Calculated properties

BiCoF6 in P-1 was studied in r2SCAN+U, where its average volume per atom equals 15 Å3/atom.
Within DFT (r2SCAN), Ba10Bi7Sb3O30 in P-1, #2 is found to have an average volume per atom of 16 Å3/atom.
Within DFT (r2SCAN), Mg3AgIn4 in C2/m is found to have an average volume per atom of 24 Å3/atom.
Within r2SCAN+U, RbFeMo2O8 in P-3, #147 is found to have an average volume per atom of 17 Å3/atom.
HfTi5Rh6 in Immm, #71 was studied in DFT (r2SCAN), where its average volume per atom equals 15 Å3/atom.
Within DFT (r2SCAN), VMoNi14 in P4/mmm is found to have an average volume per atom of 11 Å3/atom.
CaFe5O7 in P21/m, #11 was studied in r2SCAN+U, where its average volume per atom equals 11 Å3/atom. In the lab, CaFe5O7 (Cmcm) shows a volume of 10.59 Å³/atom (diffraction).
Within DFT (r2SCAN), Sc2ON in C2/c, #15 is found to have an average volume per atom of 11 Å3/atom.
Within DFT (r2SCAN), Hf2ZrRu3 in P-3m1 is found to have an average volume per atom of 17 Å3/atom.
LiCoS4 in P21/c, #14 was studied in DFT (r2SCAN), where its average volume per atom equals 16 Å3/atom.
Within DFT (r2SCAN), HoGa3 in R-3m is found to have an average volume per atom of 19 Å3/atom. As measured, HoGa3 (Pm-3m) has a volume of 18.99 Å³/atom (diffraction).
Within DFT (r2SCAN), HfTi5In7 in Imm2, #44 is found to have an average volume per atom of 21 Å3/atom.
CaIn4 in C2/m, #12 was studied in DFT (r2SCAN), where its average volume per atom equals 28 Å3/atom.
Within r2SCAN+rVV10, K2PtCl3F in Amm2 is found to have an average volume per atom of 24 Å3/atom.
Within DFT (r2SCAN), Ac3BiSn4O14 in R-3m, #166 is found to have an average volume per atom of 15 Å3/atom.
Within r2SCAN+rVV10, C6H6CaCl2N2O in Pc, #7 is found to have an average volume per atom of 13 Å3/atom. In experiments on it, the volume is 13.49 Å³/atom (293 K, diffraction).